{"formula": "LaPt3Ga2", "sg": "P6/mmm", "case": "+1% biaxial strain in the (0001) plane", "xc": "MACE-MPA-0 (machine-learned potential)", "strain energy [meV/atom]": 2.577, "average in-plane stress (σ_xx + σ_yy)/2 (tensile > 0) [GPa]": 2.169}
{"formula": "rhombohedral ordered InP0.4Sb0.6", "sg": "R3m, rhombohedral", "case": "-0.75% biaxial strain in the (11-20) plane", "xc": "PBEsol", "strain energy [meV/atom]": 1.001, "average in-plane stress (σ_xx + σ_yy)/2 (tensile > 0) [GPa]": -0.703}
{"formula": "trigonal CoPt3Al6", "sg": "P3m1, trigonal", "xc": "PET-OMat-S (machine-learned potential)", "formation energy [eV atom⁻¹]": -0.86}
{"formula": "rhombohedral ordered AlP0.5As0.5", "sg": "R3m, rhombohedral", "xc": "PBE", "average electron effective mass [mₑ]": 0.33}
{"formula": "Na4IrO4", "sg": "I4/m", "case": "-2.4% uniaxial strain along [110]", "xc": "LDA", "computed band gap E_g [eV]": 0.00}
{"formula": "monoclinic Sr2SeSO2", "sg": "Cc, monoclinic", "case": "+3% biaxial strain in the (001) plane", "xc": "PBEsol", "average electron effective mass [mₑ]": 0.78}
{"formula": "YPO4", "sg": "I41/amd", "case": "on the lattice of ScPO4", "xc": "HSE06", "computed band gap E_g [eV]": 8.54, "experiment": "unstrained YPO4 (I41/amd): optical gap = 8.55 eV (powder, 7 K, exciton peak in VUV luminescence excitation spectrum)"}
{"formula": "rhombohedral InGaNAs", "sg": "R3m, rhombohedral", "xc": "LDA", "bulk modulus B [GPa]": 97}
{"formula": "NiMnSSe", "sg": "R3m", "xc": "PBEsol", "magnetization M [μB/atom]": 0.00}
{"formula": "orthorhombic BePbF4", "sg": "Pnma, orthorhombic", "case": "at 0.5 GPa", "xc": "rev-vdW-DF2", "lattice constant a [angstrom]": 8.842, "unit-cell edge length b [angstrom]": 5.388, "unit-cell edge length c [angstrom]": 7.154, "D_calc [g cm⁻³]": 5.695, "average nearest-neighbor distance ⟨d_NN⟩ [angstrom]": 1.690, "minimum first-shell distance around Pb [angstrom]": 2.346, "experiment": "BePbF4 (Pnma): a = 8.435, b = 5.341, c = 6.875 Å (diffraction, on the paper's own axes)"}
{"formula": "NaYNi2F8", "sg": "I422", "xc": "PBE+U", "magnetization M [μB/atom]": 0.33}
{"formula": "Ge6SSe2Te3", "sg": "C2/m", "xc": "PBE", "lattice constant a [angstrom]": 7.115, "unit-cell edge length b [angstrom]": 12.32, "unit-cell edge length c [angstrom]": 7.089, "D_calc [g cm⁻³]": 5.720, "average nearest-neighbor distance ⟨d_NN⟩ [angstrom]": 2.839, "β (conventional cell) [deg]": 109.5}
{"formula": "rhombohedral MgIn2TiS6", "sg": "R3, rhombohedral", "xc": "PBEsol", "atomic volume [A^3/atom]": 20.3}
{"formula": "orthorhombic Ta3VS10", "sg": "Pmm2, orthorhombic", "xc": "PBE", "lattice constant a [angstrom]": 4.618, "unit-cell edge length b [angstrom]": 8.857, "unit-cell edge length c [angstrom]": 7.566, "D_calc [g cm⁻³]": 4.906, "average nearest-neighbor distance ⟨d_NN⟩ [angstrom]": 2.318, "minimum first-shell distance around Ta [angstrom]": 2.244}
{"formula": "TiSnS4", "sg": "I-4", "case": "+1.5% uniaxial strain along [001]", "xc": "LDA", "lowest Γ-point phonon frequency excluding acoustic modes (imaginary reported as negative) [cm^-1]": 72.06}
{"formula": "trigonal Ga4TeSeS2", "sg": "P3m1, trigonal", "case": "+0.8% biaxial strain in the (0001) plane", "xc": "PBE+D3(BJ)", "lattice constant a [angstrom]": 3.807, "unit-cell edge length c [angstrom]": 31.32, "D_calc [g cm⁻³]": 4.643, "average nearest-neighbor distance ⟨d_NN⟩ [angstrom]": 2.456, "minimum first-shell distance around S [angstrom]": 2.413, "longest S bond length in the first coordination shell [angstrom]": 2.414}
{"formula": "WMoS4", "sg": "Cc", "xc": "PBE0@PBE", "computed band gap E_g [eV]": 2.11, "experiment": "WMoS4 (alloy, P63/mmc): band gap = 1.4 eV (photoluminescence at ambient conditions)"}
{"formula": "rhombohedral ZrSiC2", "sg": "R3m, rhombohedral", "case": "+1.5% uniaxial strain along [0001]", "xc": "WC", "atomic volume [A^3/atom]": 13.2}
{"formula": "tetragonal Ge3S2Se", "sg": "I4/mmm, tetragonal", "xc": "HSE06@PBE", "remark": "doubtful: the step to a band edge, which was taken from another method's bands, may not hold here", "computed band gap E_g [eV]": 0.00}
{"formula": "trigonal PbZn2N2", "sg": "P-3m1, trigonal", "xc": "PBE", "bulk modulus B [GPa]": 109}
{"formula": "TiTaRu2", "sg": "P4/mmm", "case": "+1% uniaxial strain along [001]", "xc": "PET-OMat-S (machine-learned potential)", "atomic volume [A^3/atom]": 15.3}
{"formula": "orthorhombic ordered Sn0.25Si0.25Ge0.5", "sg": "Pmm2, orthorhombic", "xc": "MACE-MPA-0 (machine-learned potential)", "Debye temperature derived from elastic moduli [K]": 274.7}
{"formula": "cubic YTiO3", "sg": "Pm-3m, cubic", "case": "on the lattice of YAlO3", "xc": "r2SCAN", "magnetization M [μB/atom]": 0.00, "experiment": "unstrained YTiO3 (orthorhombic GdFeO3-type perovskite, Pnma): saturation moment per atom = 0.16 μB (single crystal, magnetometry)"}
{"formula": "orthorhombic ordered Sn0.75Si0.25O2", "sg": "Cmmm, orthorhombic", "xc": "rSCAN", "remark": "doubtful: it includes the strain energy of another functional's geometry", "energy difference ΔE with respect to the Immm ordered configuration [meV/atom]": -14.14}
{"formula": "rhombohedral ordered Mg0.6Zn0.4O", "sg": "R-3m, rhombohedral", "xc": "vdW-DF2", "computed band gap E_g [eV]": 2.34}
{"formula": "trigonal MoNbCN", "sg": "P3m1, trigonal", "xc": "PBE", "formation energy [eV atom⁻¹]": -0.60}
{"formula": "ferroelectric orthorhombic hafnia", "case": "+0.8% uniaxial strain along [100]", "xc": "PBEsol", "strain energy [meV/atom]": 0.702, "σ_uniaxial (tensile > 0) [GPa]": 2.505}
{"formula": "cubic CoAg2", "sg": "Fm-3m, cubic", "xc": "optB86b-vdW", "magnetization M [μB/atom]": 0.58}
{"formula": "MgLu2TiO6", "sg": "P4/mmm", "xc": "PBEsol", "remark": "doubtful", "directionally averaged hole effective mass (harmonic mean) [mₑ]": 1.210}
{"formula": "hexagonal MgZn2O3", "sg": "P63mc, hexagonal", "case": "at 6 GPa", "xc": "PBE+D3", "computed band gap E_g [eV]": 1.52, "experiment": "MgZn2O3 (alloy, P63mc): band gap = 3.99 eV (film, optical transmission)"}
{"formula": "orthorhombic Ni2CrP2O9", "sg": "Iba2, orthorhombic", "xc": "r2SCAN", "largest local magnetic moment (spin contribution) [μ_B]": 2.170}
{"formula": "PdTaNbS6", "case": "sheet, +2% biaxial strain in its plane", "xc": "PBEsol", "work function Φ [eV]": 5.63}